Simulation summary

When fcc Co is calculated with DFT-PBE, the volume is 11.0 Å³ per atom. In experiments on it, the volume is 11.13 Å³/atom (diffraction).
We ran DFT-r2SCAN on Hg$_{4}$MgS$_{5}$ in #119 (cell parameters taken from CdHg$_{4}$S$_{5}$) and found that its elastic constant C33 is 63.57 GPa, its elastic constant C44 is 25.07 GPa, its Poisson's ratio (Hill average) is 0.357, its longitudinal speed of sound in a polycrystal is 3.443 km/s, its transverse speed of sound in a polycrystal is 1.625 km/s and its elastic Debye temperature is 184.1 K.
When MoHfS$_{4}$ in #187 is calculated with r2SCAN+D3(BJ) (remark: doubtful), the density of states within about 0.2 eV of the Fermi level is 0.116 states/eV per atom.
When ScCu2InO4 in P-3m1 is calculated with DFT-PBEsol (remark: doubtful), the hole mass (harmonic mean over directions) is 2.659 m_e.
We ran DFT-PBEsol on TiPt7Si5Ge3 in Pm (+2.25% uniaxial strain along [100]) and found that its volume is 15.5 Å³ per atom.
We ran PET-OMat-S (machine-learned potential) on Pt$_{2}$Cu$_{3}$La in #191 (-0.8% axial strain in the [1$\bar{1}$00] direction) and found that its energy relative to the unstrained cell is 0.380 meV/atom and its uniaxial stress, positive in tension is -0.910 GPa.
When Ga$_{4}$SnSe$_{7}$ in #7 (-1% axial strain in the [001] direction) is calculated with DFT-r2SCAN, the volume is 26.9 Å³ per atom. Experiment gives unstrained Ga4SnSe7 (Pc) a volume of 26.25 Å³/atom (293 K, diffraction).
When CuNaH$_{2}$S$_{2}$ in #5 is calculated with DFT-PBEsol, the static permittivity is 7.1.
When WAs$_{2}$ in #180 is calculated with DFT (LDA), the energy of formation is 0.31 eV per atom.
We ran SevenNet-l3i5 (machine-learned potential) on HfZrO4 in Pmmn (-0.8% uniaxial strain along [100]) and found that its volume is 11.5 Å³ per atom.
When rocksalt CdS in #225 (input structure: Pmmn, No. 59) is calculated with PET-OMAD-S+D3(BJ) (machine-learned potential), the energy relative to the zinc blende structure is 19.46 meV/atom.
When wurtzite BN (under biaxial strain of +2.4% in the (0001) plane, other dimensions fixed) is calculated with DFT-PBE, the mean distance to the nearest neighbour is 1.583 Å, the shortest distance from N to its first shell of neighbours is 1.583 Å and the longest distance from N to its first shell of neighbours is 1.599 Å.